Simulation summary

Pt5Zn3 [Cmmm] was studied in vdW-DF2, where its density of states within about 0.2 eV of the Fermi energy equals 0.593 states/eV per atom.

Within rVV10, C20H12N4NiS8 [P-1] (at 3 GPa) is found to have a d_max from C to its first coordination shell of 1.500 Å and a relative volume variation of -12.37 %.

Within r²SCAN, Au4Ni3 [Cm] is found to have a magnetization M of 0.2 μ_B/atom.

Au2Ga4Sc3 [C2/m] was studied in HSE06, where its calculated bandgap energy equals 0.0 eV.

Experimentally, STi2 (Pnnm) has a volume of 14.72 Å³/atom (diffraction). STi2 [P63/mmc] was studied in PET-MAD-S 1.6 (machine-learned potential), where its volume equals 16 Å³ per atom.

Within r²SCAN, CoNi3Fe2 [P3m1] is found to have a magnetization M of 1.6 μ_B/atom.

Within PBEsol, As2NiSrTa [I-4m2] is found to have a density of 7.881 g cm⁻³, an average nearest-neighbor distance of 2.652 Å, a length of lattice vector a of 3.934 Å, a unit-cell parameter c of 12.99 Å and an average of the 4 shortest interatomic distances from the Ta site of 2.499 Å.

Within PBEsol, CCoN2 [P63/mmc] is found to have a volume of 9 Å³ per atom.

CdF6MgRb2 [Fm-3m] (-1% biaxial strain in the (001) plane) was studied in HSE06, where its average electron effective mass equals 0.53 mₑ.

Within r²SCAN, Mo2Si4TaTi [Pmm2] (+1.2% biaxial strain in the (100) plane) is found to have a d_max from Si to its first coordination shell of 3.083 Å and an out-of-plane strain ε_⊥ for the (100) orientation of -1.261 %.

AsGa6P2Sb3 [P3m1] was studied in PBEsol, where its incompressibility equals 61 GPa.

NaSe4U [R-3m] was studied in HSE06, where its calculated bandgap energy equals 0.0 eV.

Within MGGAC, Hg5Se5TeZn [Pmm2] is found to have a calculated bandgap energy of 0.3 eV.

Within LDA, PdTe2Br6 [P-1] (at 6 GPa) (remark: doubtful: the gap is so narrow that the bands may be inverted) is found to have a hole effective mass m_h* harmonically averaged over directions of 0.550 mₑ.

Co4Ir3Rh [P4mm] (at 6 GPa) was studied in SevenNet-0 (machine-learned potential), where its volume equals 12 Å³ per atom.

In5Pd [P4/mmm] was studied in LDA (remark: without LO-TO splitting), where its ω_max(Γ) equals 167 cm⁻¹.

Within r²SCAN, Cl3IO8Rb4 [Imm2] (-2% uniaxial strain along [010]) is found to have a length of lattice vector a of 6.503 Å, a unit cell dimension b of 15.36 Å, a unit-cell parameter c of 6.498 Å, a density of 3.598 g cm⁻³, an average nearest-neighbor distance of 1.968 Å and a smallest first-neighbour distance of oxygen of 1.573 Å.

Within PBEsol, FeNbO6Ta [Cm] (spins 120° spiral) is found to have a largest single-site spin moment (m_max) of 3.530 μB and a ΔE vs. the FM-start solution of 10.43 meV per Fe atom.

La3RuSn [Pm-3m] was studied in PET-OMat-S (machine-learned potential), where its G_H equals 19.62 GPa, its VRH Young's modulus equals 51.98 GPa, its second-order elastic constant C11 equals 76.49 GPa, its second-order elastic constant C12 equals 35.87 GPa, its second-order elastic constant C44 equals 19.18 GPa and its Poisson's ratio from the Hill-averaged bulk and shear moduli equals 0.325.

Hg3PbS2Se2 [Cmm2] was studied in AM05, where its calculated bandgap energy equals 0.5 eV.

BiLi2O6Ta [R3] (+1.5% shear strain between [0001] and [11-20]) was studied in r²SCAN, where its onset of the high-absorption region (α ≥ 10/μm) equals 2.678 eV, its reflectivity at 589 nm equals 20.20 %, its refractive index n (λ = 589 nm) equals 2.632, its imaginary refractive index (589 nm) equals 0.004, its refractive index n (λ = 193 nm) equals 1.829 and its imaginary refractive index (193 nm) equals 1.458.

γ-AlTi [P4/mmm] was studied in MACE-MPA-0 (machine-learned potential), where its volume equals 16 Å³ per atom.

ZnSiPAs [Cc] was studied in HSE06, where its formation energy from the elements equals -0.3 eV atom⁻¹.

Within PBEsol, BiCl6MgRb [P312] (at 3 GPa) is found to have a 50th-percentile optical transition energy of 8.085 eV.

In5GaSb6 [C222] was studied in r²SCAN, where its volume equals 34 Å³ per atom.

Fe2Mn4PbSn [P-4m2] was studied in PBEsol (remark: not the ground state; doubtful: the cells may be in different spin or electronic states, so their differences needn't come from the stated change), where its volume equals 14 Å³ per atom.

Within HSE06+BSE, LaO6Sr2Ta [R-3] (remark: doubtful) is found to have an E_b^exc of the direct-exciton ground state of 0.795 eV, a lowest bright exciton energy of 4.858 eV and a refractive index at 589 nm including excitonic effects of 2.135.

Within EAM (force field), Ni7Ta [Fm-3m] is found to have a lowest ω_opt(Γ) (< 0 if imaginary) of 114.9 cm⁻¹.

BaO8V2Zr [P-3m1] was studied in BLYP (remark: doubtful), where its hole effective mass m_h* harmonically averaged over directions equals 2.153 mₑ.

Within HSE06, ordered Ba0.25Sr0.75O2 [Fmmm] (-2% uniaxial strain along [001]) is found to have a volume of 16 Å³ per atom.

CeO6SbZr [P312] was studied in SevenNet-l3i5 (machine-learned potential), where its G_H equals 46.81 GPa, its VRH Young's modulus equals 123.1 GPa, its second-order elastic constant C11 equals 227.7 GPa, its second-order elastic constant C12 equals 119.3 GPa, its second-order elastic constant C13 equals 77.25 GPa and its second-order elastic constant C33 equals 105.2 GPa.

AuPt4U [F-43m] was studied in PBEsol, where its density of states within about 0.2 eV of the Fermi energy equals 1.780 states/eV per atom, its degree of spin polarisation around E_F equals 75.69 % and its largest single-site spin moment (m_max) equals 1.445 μB.